Task: estimate the r2SCAN result for RbTaN2 (I-42d).
Answer: formation energy from the elements -1.11 eV/atom

Task: estimate the r2SCAN+rVV10 result for the cesium magnesium manganese arsenide CsMg$_{2}$Mn$_{2}$As$_{3}$ (P4mm, #99).
Answer: formation energy from the elements -0.69 eV/atom

Task: estimate the r2SCAN result for the manganese oxide MnO$_{2}$ (I4$_{1}$/amd, #141).
Answer: formation energy from the elements -1.92 eV/atom
When MnO2 (P42/mnm) is measured, the formation enthalpy is -520 kJ/mol (298 K, Kubaschewski thermochemical tables).

Task: estimate the r2SCAN+rVV10 result for the cadmium manganese telluride Cd$_{3}$Mn$_{2}$Te$_{5}$ (I$\bar{4}$m2, #119).
Answer: formation energy from the elements -0.53 eV/atom